{"formula": "RhHfSr2O6", "sg": "No. 225", "case": "at a pressure of 10 GPa", "xc": "r2SCAN", "volume [Å³ per atom]": 12.2}
{"formula": "ReFeRhGe", "sg": "F-43m", "xc": "MACE-MPA-0 (machine-learned potential)", "volume [Å³ per atom]": 13.9}
{"formula": "P", "sg": "P42/mnm", "xc": "rev-vdW-DF2", "volume [Å³ per atom]": 18.1, "lab value": "P (Cmce): volume 19.03 Å³/atom (293 K, diffraction)"}
{"formula": "rhombohedral graphite (C)", "sg": "R-3m", "case": "at 8 GPa", "xc": "LDA", "volume [Å³ per atom]": 7.4, "lab value": "C (R-3m) at ambient pressure: volume 8.74 Å³/atom (diffraction)"}
{"formula": "La2Zn5Al3", "sg": "P-4m2", "case": "at 1.5 GPa", "xc": "HISS+SOC", "volume [Å³ per atom]": 19.8}
{"formula": "GaAlP2Te4Se4", "sg": "No. 1", "case": "+0.5% uniaxial strain parallel to [100]", "xc": "HSE06", "volume [Å³ per atom]": 30.9}
{"formula": "Pb4S2SeTe", "sg": "No. 160", "xc": "r2SCAN", "volume [Å³ per atom]": 29.2}
{"formula": "Ti3Pt4", "sg": "I4/mmm", "xc": "r2SCAN", "volume [Å³ per atom]": 16.0}
{"formula": "Hg3SiS2F6", "sg": "No. 164", "xc": "r²SCAN+D3(BJ)", "volume [Å³ per atom]": 17.2}
{"formula": "Ni2YbGe2", "sg": "No. 139", "case": "-1.5% uniaxial strain parallel to [001]", "xc": "SevenNet-0 (machine-learned potential)", "volume [Å³ per atom]": 16.2}
{"formula": "Ni4PtFe", "sg": "No. 65", "xc": "PBEsol", "volume [Å³ per atom]": 11.4}
{"formula": "GeSSe", "sg": "No. 3", "xc": "r²SCAN+D3(BJ)", "volume [Å³ per atom]": 24.2}
{"formula": "Sc2Y5LaO12", "sg": "No. 1", "case": "at a pressure of 9 GPa", "xc": "PET-MAD-S 1.6+D3(BJ) (machine-learned potential)", "volume [Å³ per atom]": 13.6}
{"formula": "rhombohedral KNbO3", "sg": "R3m", "case": "-1.5% biaxial strain in the (11-20) plane", "xc": "LDA", "volume [Å³ per atom]": 12.2, "lab value": "unstrained KNbO3 (P4mm): volume 12.98 Å³/atom (diffraction)"}
{"formula": "In6AuNiPd4", "sg": "No. 139", "xc": "r2SCAN", "volume [Å³ per atom]": 17.5}
{"formula": "PtAuPb2", "sg": "P-3m1", "xc": "PET-OMat-S (machine-learned potential)", "volume [Å³ per atom]": 24.8}